Q: What does GFN1-xTB (tight binding) give for Sn<sub>3</sub>Si (space group P3m1)?
A: The volume per atom is 30.9 Å³ per atom.

Task: estimate the DFT-LDA result for SnSiSe<sub>4</sub> (space group C2).
Answer: E<sub>form</sub> -0.19 eV per atom

Q: What does DFT (PBEsol) give for TaNbC<sub>2</sub> (space group P-6) (-2.4% biaxial strain in the (0001) plane)?
A: The mean density of states in a window of roughly ±0.4 eV centred on E<sub>F</sub> is 0.488 states/eV per atom, the elastic strain energy is 18.28 meV per atom and the mean biaxial stress (tension positive) is -10.83 GPa.

Q: What does DFT (PBE) give for VC<sub>2</sub> (space group P6/mmm) (on the lattice of VB2)?
A: The mean density of states in a window of roughly ±0.2 eV centred on E<sub>F</sub> is 0.707 states/eV per atom, the maximum local spin moment is 0.000 Bohr magnetons, the orientationally averaged unscreened plasma frequency is 8.742 eV, the in-plane Drude plasma frequency is 8.828 eV, the c-axis Drude plasma frequency is 8.567 eV and the directionally averaged resistivity–mean free path product is 3.794 10⁻¹⁶ Ω m².

Q: What does DFT (PBE) give for Ba2LaTaO6 (space group R-3) (-2.25% uniaxial strain along [0001])?
A: The elastic strain energy is 3.581 meV per atom and the uniaxial stress σ (positive in tension) is -3.005 GPa.

Task: estimate the HSE06@PBE result for Na<sub>5</sub>Cl<sub>3</sub>I<sub>2</sub> (space group C2/m) (+1% biaxial strain in the (001) plane, other dimensions held).
Answer: calculated E<sub>g</sub> 4.35 eV

Task: estimate the DFT (PBE) result for SnSiC<sub>2</sub> (space group P6<sub>3</sub>mc).
Answer: lowest optical phonon frequency at Γ (imaginary shown as negative) 80.59 1/cm

Q: What does HSE06+D3(BJ) give for an ultrathin sheet of BiPN<sub>2</sub>F<sub>2</sub>?
A: The electron affinity χ is 2.32 eV.

Q: What does PET-OMAD-S (machine-learned potential) give for Sc<sub>4</sub>In<sub>3</sub>N<sub>7</sub> (space group R-3m) (R-3m order with 14% unlike pairs) (remark: without LO-TO splitting)?
A: The ω<sub>max</sub>(Γ) is 636 1/cm.

Q: What does WC give for RbKCa<sub>2</sub>F<sub>6</sub> (space group Fm-3m) (+1% uniaxial strain along [001])?
A: The elastic strain energy is 0.638 meV per atom and the uniaxial stress σ (positive in tension) is 1.200 GPa.

Task: estimate the PET-OMat-S (machine-learned potential) result for LiF.
Answer: volume per atom 8.4 Å³ per atom
In experiments on LiF (Fm-3m), the volume is 8.17 Å³/atom (diffraction).

Q: What does r2SCAN meta-GGA give for Pb<sub>3</sub>HfZrTiO<sub>9</sub> (space group P3m1) (+2% biaxial strain in the (0001) plane)?
A: The volume per atom is 14.1 Å³ per atom.

Task: estimate the rev-vdW-DF2 result for SnSiPAs (space group R3m).
Answer: density 4.621 g/cm³, mean nearest-neighbour distance 2.406 Å, lattice parameter along the a axis 3.393 Å, length of lattice vector c 27.33 Å and mean first-shell distance ⟨R⟩ for the Sn site 2.768 Å

Task: estimate the MACE-MPA-0 (machine-learned potential) result for InAl<sub>3</sub>P<sub>2</sub>As<sub>2</sub> (space group Pmm2) (-1.5% biaxial strain in the (010) plane).
Answer: volume per atom 22.9 Å³ per atom

Q: What does MACE-MPA-0 (machine-learned potential) give for VO<sub>2</sub>(R) (-1% biaxial strain in the (001) plane) (remark: doubtful: it relaxed to a cell whose proportions differ from the given one's by over 8%)?
A: The elastic strain energy is 1.833 meV per atom and the mean biaxial stress (tension positive) is -2.909 GPa.

Task: estimate the DFT (PBE) result for CdZnO<sub>2</sub> (space group P3m1).
Answer: ΔE (vs. P4/mmm phase) -125.2 meV per atom